DFT results

formula & space group & method & remark & V/N [Å³ per atom] & expt. \\
\hline
monoclinic intermetallic TiTa$_2$Al$_9$ & C2/m & PET-OMAD-S (machine-learned potential) & - & 15.6 & - \\
Cd2BrCl3 & Fmm2 & PBE+D3(BJ) & - & 29.9 & - \\
Au6CdZrSe6 & R3 & GGA-PBEsol & - & 24.2 & - \\
monoclinic Zn$_2$SSe & Cm & Stillinger-Weber (force field) & - & 21.4 & - \\
triclinic Mg$_3$ZnS$_4$ (magnesium zinc sulfide) & P$\bar{1}$ & GGA-PBEsol & doubtful: it relaxed to a cell whose proportions differ from the given one's by over 8% & 17.0 & - \\
cubic intermetallic Zr$_4$Ni$_3$PdSn$_4$ & P$\bar{4}$3m & GGA-PBE & - & 20.0 & - \\
cubic Sn$_3$SiGe$_4$ & P$\bar{4}$3m & r²SCAN & - & 26.7 & - \\
fct PtFe & - & SevenNet-0 (machine-learned potential) & - & 14.1 & volume = 13.80 Å³/atom (diffraction) \\